Calculated properties

Task: estimate the r2SCAN result for LaEuAlO₄ [I4mm, #107].
Answer: volume 13 Å³/atom

Task: estimate the r2SCAN result for NaPt₄Ga₂ [P4₂/mnm, #136].
Answer: volume 17 Å³/atom

Task: estimate the PBE result for Cs₃Au₃As₂ [R3̄m, #166].
Answer: volume 35 Å³/atom

Task: estimate the r2SCAN result for Cu₄MnSe₄ [P4̄3m, #215].
Answer: volume 19 Å³/atom

Measurements on N2H8S2O5 (Pnma) find a volume of 9.61 Å³/atom (diffraction).
Q: What does r²SCAN+D4 give for N₂H₈S₂O₅ [P1, #1]?
A: The volume is 10 Å³/atom.

Task: estimate the r2SCAN result for LiTaWO6 [R3].
Answer: volume 13 Å³/atom

Q: What does r2SCAN give for Ag₃SbS₄ [R3c, #161]?
A: The volume is 22 Å³/atom.

Task: estimate the r²SCAN+rVV10 result for Cs₂CdIBr₃ [I4mm, #107].
Answer: volume 40 Å³/atom

Q: What does PBE give for Lu₂Sc₃O₇ [C2/m, #12]?
A: The volume is 12 Å³/atom.

In experiments on RbPO3 (P21/c), the volume is 16.50 Å³/atom (diffraction).
Task: estimate the r2SCAN result for rubidium metaphosphate [Pnma, #62].
Answer: volume 18 Å³/atom

Q: What does PBE give for thenardite-type cadmium orthosilicate?
A: The volume is 13 Å³/atom.

Measurements on Li2AgBi (F-43m) find a volume of 19.10 Å³/atom (diffraction).
Q: What does r2SCAN give for Li₂AgBi [F4̄3m, #216]?
A: The volume is 20 Å³/atom.